Calculated properties

r²SCAN predicts that Pr2VO4(AsO4) in I-4m2 (remark: 4f levels left out) has a computed band gap of 3.87 eV.
HSE06 gives Cu₂ZnSiTeSe₃ in Cm a computed band gap of 1.37 eV.
HSE06 gives Zr₁₅NbO₃₂ in I222 a computed band gap of 2.18 eV.
r²SCAN gives CuGaGeS4 in I-4 a computed band gap of 1.92 eV.
r²SCAN gives bismuth ruthenate in Fd3̄m (ISPIN = 1) a computed band gap of 0.00 eV.
r²SCAN predicts that KClO4 in Pnma has a computed band gap of 6.72 eV. Measurements on it find a band gap of 6.0 eV (approximate value).
HSE06 predicts that HgS₂O₇ in P1̄ has a computed band gap of 4.49 eV.
HSE06 gives Sr₃MoN₄ in Pbca a computed band gap of 3.26 eV.
HSE06+D3 predicts that LiGe2N3 in Cmc21 has a computed band gap of 4.60 eV. In experiments on it, the band gap is 3.9 eV (powder, diffuse reflectance).
r2SCAN+rVV10 predicts that PtSeS in P3m1 has a computed band gap of 0.24 eV.
HSE06 gives La3PdSb2 in Pnma a computed band gap of 0.00 eV.
HSE06+D3 gives K₁₇Be₄As₈ in R3̄m (ISPIN = 1) a computed band gap of 0.00 eV.
HSE06 predicts that Rb₂Te₂ in P6̄2m has a computed band gap of 1.20 eV.
r²SCAN predicts that Sr₃GaN₃ in P6₃/m has a computed band gap of 0.90 eV.
r2SCAN+U gives 12R-Rb₂LiFeF₆ a computed band gap of 3.50 eV.
HSE06 gives Ba₅Y₈Zn₄O₂₁ in I4/m a computed band gap of 4.90 eV.